Computed values

Compound & Space group & System & expt. & Method & Remark & Result \\
\hline
monoclinic Sn3PtSe8 & C2/m & nanosheet, 1 layer & - & vdW-DF-cx & - & ionization potential 5.87 eV \\
(010)-oriented M'-YTaO4 surface & P2/c & 16.6 Å film & - & HSE06@PBE & - & electron affinity 2.79 eV \\
tetragonal Ta2NbB2 & P4/mbm & - & - & PBE & - & density of states within about 0.4 eV of the Fermi level 0.296 states/eV per atom; energy of mixing from Nb3B2 and Ta3B2 in the P4/mbm structure 1.826 meV/atom \\
(0001)-oriented trigonal Ni2In3 surface & P-3m1 & 10.7 Å film & - & PET-OMAD-S (machine-learned potential) & - & surface energy 1.19 J/m² \\
trigonal Al6N3AsP2 & P31m & - & - & PBEsol & - & energy of mixing from Al2NP and Al2NAs in the P3m1 structure 0.823 meV/atom \\
tetragonal PtMn & P4/mmm & neutral platinum antisite on the manganese site (PtMn), 32-atom cell, Pt-rich & - & MACE-MPA-0 (machine-learned potential) & doubtful: it relaxed to a cell whose proportions differ from the given one's by over 8% & formation energy -0.38 eV \\
(11-20)-oriented hexagonal VMoN2 surface & P-6m2 & 4.2 Å film & - & optB88-vdW & - & work function 4.35 eV \\
RbCl & Pm-3m & - & RbCl (Fm-3m): volume = 35.60 Å³/atom (diffraction) & vdW-DF-cx & - & volume 28.9 Å³ per atom \\
trigonal PbSiC2 & P3m1 & gallium substituting for silicon (GaSi) (site 2 of 3), 1 in 9 & - & PBEsol & - & substitution energy 0.96 eV \\
(10-10)-oriented w-BN surface & P63mc & 6.6 Å film & bulk BN (phase not stated): band gap = 6.4 eV (300 K, indirect) & revPBE & - & calculated band gap 4.66 eV \\
rock-salt TiN & Fm-3m & (001) surface, 4.2 Å film & - & r2SCAN & doubtful: it includes the strain energy of another functional's geometry & surface energy 1.45 J/m² \\
CoCuTe4 & P21/c & - & - & MACE-MPA-0 (machine-learned potential) & - & shear modulus (Hill average) 39.02 GPa; Young's modulus (Hill average) 97.24 GPa; Poisson's ratio (Hill average) 0.246; longitudinal speed of sound in a polycrystal 3.861 km/s; transverse speed of sound in a polycrystal 2.240 km/s; elastic Debye temperature 262.1 K \\
In2TeS & P3m1 & - & - & r2SCAN+D3(BJ)-ATM & - & volume 31.2 Å³ per atom \\
(110)-oriented cubic LiI surface & Fm-3m & 10.5 Å film & LiI (Fm-3m): ionisation energy = 7.3 eV (photoemission threshold) & PBEsol & - & ionization potential 5.68 eV \\
rhombohedral ScGa2AlO6 & R3 & tin substituting for gallium (SnGa) (site 2 of 2), 1 in 8 & - & PBEsol & doubtful & net spin moment of the cell 0.480 μB; largest spin moment on one atom 0.160 μB \\
trigonal WMoS2Te2 & P3m1 & niobium substituting for tungsten (NbW), 1 in 4 & - & rev-vdW-DF2 & - & lattice constant a 3.373 Å; lattice constant c 13.18 Å; mean distance from the doped site to its 6 nearest neighbours 2.613 Å; change in volume per atom 0.676 % \\
rhombohedral AlBNSb & R3m & germanium substituting for aluminum (GeAl), 1 in 7 & - & PBEsol & - & density of states within about 0.4 eV of the Fermi level 0.131 states/eV per atom \\
MoSeTe & R3m & sheet, 1 layer & - & HSE06@PBE & - & calculated smallest direct gap 1.976 eV \\
IrGe & Pnma & - & band gap = 0 eV (B13, MnP type, a metal, no gap) & r2SCAN+SOC & - & calculated band gap 0.00 eV \\
tetragonal SnO & - & - & formation enthalpy = -286 kJ/mol, or -1.48 eV/atom (tetragonal) & SevenNet-0 (machine-learned potential) & doubtful: it includes the strain energy of another functional's geometry & formation energy -1.31 eV per atom \\
tetragonal BaMn2Sb2 & I4/mmm & lanthanum substituting for barium (LaBa), 1 in 5 & - & PBEsol & doubtful & net spin moment of the cell 0.242 μB; largest spin moment on one atom 3.542 μB \\
orthorhombic RhCoNi3 & Imm2 & - & - & MACE-MPA-0 (machine-learned potential) & - & shear modulus (Hill average) 102.2 GPa; Young's modulus (Hill average) 264.7 GPa; highest zone-centre vibration of the computed cell 233.9 cm⁻¹; energy of mixing from RhCo4 and RhNi4 in the Immm structure 2.188 meV/atom; Poisson's ratio (Hill average) 0.296; longitudinal speed of sound in a polycrystal 6.073 km/s \\
(110)-oriented orthorhombic BaSrPt2Sb6 surface & Amm2 & 8.0 Å film & - & r2SCAN & - & work function 3.76 eV \\
Ga3P2As & P3m1 & (11-20) surface, 5.9 Å film & - & PBE & - & mean distance to the nearest neighbour 2.382 Å; distance between the film's outermost nuclei 4.590 Å; shortest distance between two atoms 2.343 Å \\
(100)-oriented tetragonal FeCoPd surface & I4mm & 7.0 Å film & - & AM05 & doubtful: it includes the strain energy of another functional's geometry & surface energy 2.43 J/m² \\
(010)-oriented monoclinic PdNiGeSi surface & P21/m & 6.9 Å film & - & PBE & doubtful: it includes the strain energy of another functional's geometry & surface energy 1.36 J/m² \\
B20 NiSi & P213 & - & NiSi (Pnma): formation enthalpy = -20.6 kcal/mol (298 K) & PBEsol & - & formation energy -0.51 eV per atom \\
calcite-type GaBO3 & R-3c & Cd substituting for B, 1 in 8 & - & HSE06 & - & calculated widest gap near the Fermi level 3.638 eV; calculated gap between filled and empty levels 0.000 eV; net spin moment of the cell 1 μB; largest spin moment on one atom 0.224 μB \\
ScAlN2 & P3m1 & Ge substituting for N (next to 3 Al and 1 Sc), 1 in 18 & - & PBEsol & - & net spin moment of the cell 1 μB; largest spin moment on one atom 0.182 μB \\
HgAg3 & Pm-3m & (111) surface, 9.4 Å film & - & SevenNet-0 (machine-learned potential) & - & surface energy 0.51 J/m² \\
(010)-oriented orthorhombic CaPtGa surface & Pnma & 4.4 Å film & - & PET-OMAD-S (machine-learned potential) & - & surface energy 0.85 J/m² \\
orthorhombic GeHf2O6 & C222 & nitrogen substituting for oxygen (NO) (next to 2 Hf), 16.7% N & - & revTPSS & - & net spin moment of the cell 1 μB; largest spin moment on one atom 0.541 μB \\